Computed values

InGa2PAs2 [Imm2, no. 44] | PET-OMAD-S (machine-learned potential) | shear modulus (Hill average): 32.43 GPa | Young's modulus (Hill average): 83.09 GPa | Poisson's ratio (Hill average): 0.281 | Vickers hardness (empirical estimate): 4.898 GPa | longitudinal speed of sound in a polycrystal: 4.559 km/s | transverse speed of sound in a polycrystal: 2.517 km/s
rutile manganese(II) fluoride [P42/mnm, no. 136] | LDA+U | volume: 12.5 Å³ per atom; vs experimental value: volume = 13.11 Å³/atom (diffraction)
Li2InFeSe4 [F222] | PBE | density of states within about 0.4 eV of the Fermi level: 0.458 states/eV per atom | largest spin moment on one atom: 3.311 μB
InCuGa2O4 [P-6m2] | LDA | volume: 11.6 Å³ per atom
WMoTe4, two-dimensional structure, -2.4% biaxial strain in its plane | HSE06@PBE | theoretical smallest direct gap: 1.693 eV
Sc3TaO7 [C2221, no. 20], +1.6% biaxial strain in the (010) plane, other dimensions held | PBE | hole mass (harmonic mean over directions): 1.574 m_e
SrAsFeMnO6 [R3, no. 146] | MS2 | largest spin moment on one atom: 2.547 μB
Li2Y2Mn3O10 [I4/mmm, no. 139] | PBE+U | largest spin moment on one atom: 3.050 μB
PtNi6CuAl8 [Pmmm, no. 47] | LDA | formation energy: -0.69 eV per atom
Ga2AlAs3 [Imm2], +1.5% biaxial strain in the (001) plane | PBE | energy relative to the unstrained cell: 3.460 meV/atom | mean in-plane stress, positive in tension: 1.522 GPa
Mg7La [P4/mmm, no. 123], -1% biaxial strain in the (001) plane | PBEsol (remark: without LO-TO splitting) | highest zone-center phonon: 242 cm⁻¹
monoclinic hafnium oxide, -1.5% biaxial strain in the (100) plane | LDA (VWN) (remark: doubtful) | hole mass (harmonic mean over directions): 2.515 m_e